Calculated properties

[PET-MAD-S 1.6 (machine-learned potential)] ordered Ge₀.₈₇₅Sn₀.₁₂₅ [Cm]: average volume per atom = 25 Å³/atom
[PBEsol] Na6S5O [P31m], +2.4% biaxial strain in the (0001) plane: average volume per atom = 22 Å³/atom
[PBEsol] spinel cobaltosic oxide, +2.4% equibiaxial strain in (111): average volume per atom = 9 Å³/atom; vs measured: unstrained Co3O4 (Fd-3m): volume = 9.43 Å³/atom (301 K, diffraction)
[PET-MAD-S 1.6+D3(BJ) (machine-learned potential)] Cs₂Sn₂Cl₃Br₃ [Pmm2]: average volume per atom = 36 Å³/atom
[MACE-MPA-0+D3(BJ) (machine-learned potential)] Al₃B₅N₈ [Imm2], under an applied pressure of 1.5 GPa: average volume per atom = 9 Å³/atom
[MEAM (force field)] 2H-carborundum [P6₃mc], -1.2% equibiaxial strain in (101̄0): average volume per atom = 10 Å³/atom; vs measured: unstrained SiC (P63mc): volume = 10.34 Å³/atom (diffraction)
[LDA] TiTaW₂Mo₄ [P4/mmm], +1.5% equibiaxial strain in (001): average volume per atom = 16 Å³/atom
[PET-OMAD-S (machine-learned potential)] wurtzite gallium mononitride, +1% equibiaxial strain in (0001): average volume per atom = 12 Å³/atom; vs measured: unstrained GaN (P63mc): volume = 11.52 Å³/atom (diffraction)
[PBE] nickel monosilicide [Pmmn], under an applied pressure of 12 GPa: average volume per atom = 11 Å³/atom; vs measured: NiSi (Pnma) at ambient pressure: volume = 12.15 Å³/atom (diffraction)
[r2SCAN] PdNiGeSi [Pmn21], +0.5% biaxial strain in the (100) plane: average volume per atom = 14 Å³/atom
[PBE+U] FeMn₂F₁₀ [Pc]: average volume per atom = 14 Å³/atom
[PET-OMat-S+D3(BJ) (machine-learned potential)] Rb2MnF6 [Fm-3m], -0.8% biaxial strain in the (111) plane: average volume per atom = 17 Å³/atom; vs measured: unstrained Rb2MnF6 (Fm-3m): volume = 16.64 Å³/atom (diffraction)
[PET-OMAD-S (machine-learned potential)] disodium peroxide [P4₂/mmc]: average volume per atom = 16 Å³/atom; vs measured: NaO (P-62m): volume = 12.48 Å³/atom (diffraction)
[SevenNet-0 (machine-learned potential)] MgZnO2 [P-4m2]: average volume per atom = 12 Å³/atom
[GFN1-xTB (tight binding)] ordered Ga₀.₈₇₅Al₀.₁₂₅P [P3m1]: average volume per atom = 22 Å³/atom
[MACE-MPA-0+D3(BJ) (machine-learned potential)] cubic perovskite lanthanum scandium oxide: average volume per atom = 13 Å³/atom; vs measured: LaScO3 (Pnma): volume = 13.31 Å³/atom (diffraction)
[PBE] HfTaSiGe [Pmm2]: average volume per atom = 17 Å³/atom
[PBE] BaCaCd2Si2 [Pmm2]: average volume per atom = 28 Å³/atom
[PBEsol] wurtzite copper monochloride [P6₃mc]: average volume per atom = 19 Å³/atom; vs measured: volume = 21.25 Å³/atom (diffraction)
[r2SCAN] ordered W₀.₅Mo₀.₅N [Pmc2₁], -1.5% equibiaxial strain in (100): average volume per atom = 10 Å³/atom
[PBEsol] TiPdZn₂ [P4/mmm], +0.8% equibiaxial strain in (100): average volume per atom = 14 Å³/atom
[PBEsol] CdO [P42/mnm]: average volume per atom = 17 Å³/atom; vs measured: CdO (Fm-3m): volume = 12.95 Å³/atom (diffraction)
[PET-MAD-S 1.6 (machine-learned potential)] Sc₆GaC₂Bi [P4/mmm]: average volume per atom = 18 Å³/atom
[MACE-MPA-0 (machine-learned potential)] ScGaAs₂O₈ [P4̄]: average volume per atom = 20 Å³/atom